Simulation summary

Formula, Symmetry, Method, Remark, ΔE_f [eV/atom], experiment
Ag2 Ge1 S1 Se2, #44, PET-MAD-S 1.6 (machine-learned potential), -, -0.2, -
ZnS (zinc sulfide), #136, AM05, -, -0.7, ZnS (F-43m): formation enthalpy = -206.1 kJ/mol
intermetallic Cr2Ni, #69, RPA@r2SCAN, -, 0.1, -
C1 Mo1 N5 Nb5, #156, r2SCAN, -, -1.0, -
Ge1 In4 O8, #12, MACE-MPA-0 (machine-learned potential), -, -1.7, -
intermetallic TiIrCu, #107, PBEsol, -, -0.5, -
Zn2In3GaO8 (zinc indium gallium oxide), #166, r2SCAN, -, -1.8, -
SnPtO4 (tin platinum oxide), #10, LDA, doubtful: it includes the strain energy of another functional's geometry, -1.4, -
Cd5SeTe4, R3m, PBEsol, -, -0.4, -
TiHf3Mo2C3 (titanium hafnium molybdenum carbide), #156, revTPSS, doubtful: it includes the strain energy of another functional's geometry, -0.6, -
C2 Cd1 Ge1 Ti4, #187, PBEsol, -, -0.8, -
intermetallic Au4SnIn, #65, HSE06, -, -0.1, -
intermetallic BaNi2Ga2, #139, vdW-DF-cx, doubtful: it relaxed to a cell whose proportions differ from the given one's by over 8%, -0.2, -
HfNbTi2C4 (hafnium niobium titanium carbide), #10, PBEsol, -, -0.9, -
Rb3KO2, P-4m2, LDA, -, -1.2, -
Lu2S3 (lutetium sulfide), #11, PBEsol+D3(BJ), doubtful: it includes the strain energy of another functional's geometry, -2.1, -